KFeSe2 (C2/c) by LDA+U => highest spin moment of any atom 3.556 μ_B; vs measured: ordered moment = 3 μB (powder, for Fe, neutron diffraction)
hexagonal sodium bismuthide(0001) (P63/mmc, No. 194), 9.6-Å-thick slab by DFT (PBEsol) (remark: doubtful: the gap is so narrow that the bands may be crossed or inverted) => calculated E_gap 0.12 eV; vs measured: Na3Bi (bilayer (two triple layers), (001) oriented, P63/mmc): band gap = 0.41 eV (few layers, film, 2 layers, 5 K, scanning tunnelling spectroscopy)
Ti2S3Se (Cm), sheet, 1 layer by PBE+D3(BJ) => electron affinity χ 5.85 eV
monoclinic tungsten molybdenum chromium nitride W2MoCrN4(010) (Cm, No. 8), 4.2-Å-thick slab by DFT (PBEsol) => net magnetic moment μ 0.11 μB/atom
WMoSi4 (Cmmm), (010) surface, 15.7 Å film by DFT (PBEsol) => mean NN distance 2.563 Å, vertical distance between the film's topmost and bottommost nuclei 14.18 Å, closest atom–atom distance 2.512 Å
orthorhombic AgCuNiSn intermetallic (Pmn21, No. 31), (100) surface, 8.7-Å-thick slab by DFT (PBEsol) => E_vac − EF 4.63 eV
monoclinic barium lanthanum niobium oxide Ba2LaNbO6 (C2/m, No. 12), neutral Nb on the La site, 40-atom supercell by AM05 (remark: doubtful: the moment doesn't fit the electron count, so bands are partly filled on this k-mesh) => calculated largest gap near EF 2.440 eV, calculated energy of the lowest unoccupied state relative to the highest occupied state 0.000 eV
hexagonal WSeTe (P63mc, No. 186) by rev-vdW-DF2 => a-axis length 3.418 Å, cell length c 13.57 Å, crystal density 9.448 g/cm^3, mean NN distance 2.616 Å, average layer-to-layer distance 6.784 Å
orthorhombic distrontium cuprate(001) (Immm, No. 71), 12.5-Å-thick slab by SevenNet-l3i5 (machine-learned potential) => surface energy 0.59 J/m²
TiPtSe2Te2 (Cm) by r2SCAN meta-GGA => density of states within about 0.2 eV of the Fermi energy 0.187 states/eV per atom
monoclinic scandium vanadium boride ScVB2 (P21/m, No. 11) by r²SCAN+rVV10 => density of states within about 0.2 eV of the Fermi energy 0.578 states/eV per atom
monoclinic Ti2Mo3 intermetallic (C2/m, No. 12), (100) surface, 12.7-Å-thick slab by EAM (force field) => surface energy 1.69 J/m²
ScGaAlInO6 (R3) by GW (G0W0@PBE) => calculated E_gap 5.11 eV
orthorhombic Zn3SO2(110) (Cmc21, No. 36), 15.3-Å-thick slab by DFT (PBEsol) => IP 6.39 eV
rhombohedral SnZnCTe(11-20) (R3m, No. 160), 5.7-Å-thick slab by DFT (PBEsol) => E_vac − EF 4.54 eV
GaIn4AlTe3Se3, two-dimensional crystal by PET-OMat-S (machine-learned potential) => E_form -0.46 eV atom⁻¹